Computed values

Experiment gives BaTiO3 (P4mm) a band gap of 3.3 eV (n-type). orthorhombic BaTiO₃ was studied in LDA, where its calculated electronic band gap equals 1.94 eV.
Pb₂SiO₄ (space group I4/mmm, No. 139) was studied in HSE06@PBE, where its calculated electronic band gap equals 2.47 eV.
Within PET-OMat-S (machine-learned potential), V2SeTe (space group P-6m2) (remark: not the ground state) is found to have a heat of formation of -0.34 eV/atom.
SnPbSeTe (space group Pmn21) (at 3 GPa) was studied in B3LYP, where its calculated electronic band gap equals 1.22 eV.
Al₄NAs₃ (space group Amm2, No. 38) was studied in GGA-PBEsol, where its D_calc equals 3.762 g cm⁻³, its average nearest-neighbor distance ⟨dNN⟩ equals 2.187 Å, its a equals 3.768 Å, its unit cell dimension b equals 7.629 Å, its c lattice constant equals 10.64 Å and its N-site bond length averaged over the 4 nearest neighbours equals 2.058 Å.
CdZn₄O₅ (space group Imm2, No. 44) (with the lattice vectors of MgZn₄O₅) was studied in GGA-PBEsol, where its average nearest-neighbor distance ⟨dNN⟩ equals 1.951 Å and its Cd-site bond length averaged over the 4 nearest neighbours equals 2.147 Å.
ZrWO₅ (space group Pmc2₁, No. 26) was studied in PBE+U, where its me* equals 3.18 m₀.
Within WC, Nb2CO (space group P3m1) (remark: doubtful: it includes the strain energy of another functional's geometry) is found to have a heat of formation of -0.86 eV/atom.
Experiment gives unstrained Al2SiO5 (Pnma) a band gap of 9.1 eV (single crystal, XPS valence edge plus core-level electron energy loss onset). sillimanite (Al₂SiO₅) (-3% biaxial strain parallel to (100)) was studied in GGA-PBE, where its calculated electronic band gap equals 5.35 eV.
Within TPSS, Ir₂TlPb₂ (space group P3̄m1, No. 164) is found to have an electronic density of states at the Fermi level N(EF) of 0.317 states/eV per atom.
Within GGA-PBEsol, Li2PdH4 (space group I4/mmm) is found to have a heat of formation of -0.35 eV/atom.
Ba2CoSi2O7 (space group P-421m) was studied in PBE+U, where its heat of formation equals -3.09 eV/atom.
Within GGA-PBEsol, SbNbS₄ (space group Cmmm, No. 65) is found to have a heat of formation of -0.49 eV/atom.
Experiment gives unstrained ZnSe (cubic, F-43m) a band gap of 2.8 eV. Within GLLB-SC, ZnSe (space group P6₃mc, No. 186) (with the lattice vectors of ZnS) is found to have a calculated minimum direct energy gap of 2.940 eV.
Measurements on InP (F-43m) find a bulk modulus of 72.7 GPa. InP was studied in GFN1-xTB (tight binding), where its B0 equals 68 GPa.
Measurements on unstrained ZnS (phase not stated) find a hole mass of 0.57 m_e (weighted average). 8H-ZnS (space group P63mc) (-1.5% biaxial strain in the (10-10) plane) was studied in RPBE+D3, where its hole conductivity effective mass (directional harmonic mean) equals 0.415 m₀.